Simulation summary

formula; space group; system; theory; remark; volume [Å³ per atom]; expt.
orthorhombic inverse perovskite Ca₃SiO; Pnma, #62; at 4.5 GPa; HSE; -; 19.6; Ca3SiO (Pnma) at ambient pressure: volume = 20.98 Å³/atom (diffraction)
rhombohedral Sn₃Si₃C₈; R3m, #160; -; r²SCAN; -; 12.2; -
tetragonal Ca₄BiSe₂Cl; I4/mmm, #139; -; BLYP; -; 29.8; -
C13H10N4O5; C2; at 0.5 GPa; r²SCAN+D3(BJ); -; 9.2; C13H10N4O5 (C2) at ambient pressure: volume = 9.89 Å³/atom (120 K, diffraction)
LaIrSbO6; P312; -4.5% biaxial strain in the (0001) plane; MS-B86bl; -; 13.7; -
CaMgP2Te3Se3; P1; -; r²SCAN+D3(BJ); -; 28.5; -
rhombohedral IrPdGe₂Si₂; R-3m, #166; -; r²SCAN; -; 16.6; -
triclinic Cu₂HPS₄; P1, #1; -; GGA-PBEsol; -; 16.2; -
tetragonal RuCo₄Al₅; P4/mmm, #123; -; GGA-PBEsol; -; 11.7; -
Ti2PbN; R-3m; -; r²SCAN; -; 15.3; -
cubic MgMn₃Te₄; P-43m, #215; -; PET-OMat-S (machine-learned potential); not the ground state; 32.9; -
InSnP; I4mm; -; SCAN+rVV10; -; 23.1; -
orthorhombic Sc₄CSeS₂; F222, #22; -; PET-OMAD-S (machine-learned potential); -; 16.7; -
monoclinic CdHg₄Se₃Te₂; Cm, #8; -; AM05; -; 30.7; -
monoclinic ZrPtSe₃Te; Cm, #8; -; r²SCAN+D3(BJ); -; 25.3; -
hexagonal CoNiAg₂; P-6m2, #187; -; MACE-MPA-0 (machine-learned potential); -; 14.7; -